SnHfO3 (R3m), started as R3m; r²SCAN; mean atomic volume 14.4 Å3/atom
Al$_3$Cr (I4/mmm); DFT-LDA; mean atomic volume 13.7 Å3/atom
In2Ga5AlN8 (P3m1); MS0; mean atomic volume 12.3 Å3/atom
CdIn$_2$O$_6$Zn$_2$ (R3m); r²SCAN; mean atomic volume 13.4 Å3/atom
Ge$_2$NbTa$_2$Zr (I4mm); r2SCAN-L; mean atomic volume 18.1 Å3/atom
CoCu$_8$ (I4/mmm); MACE-MPA-0 (machine-learned potential); mean atomic volume 11.9 Å3/atom
AgCu$_4$Pt (F$\bar{4}$3m); TPSS; mean atomic volume 13.0 Å3/atom
L12 Pt$_3$V, +1.5% strain applied along the [001] axis; GAM; mean atomic volume 15.3 Å3/atom; vs measured: unstrained Pt3V (Pm-3m): volume 14.49 Å³/atom (diffraction)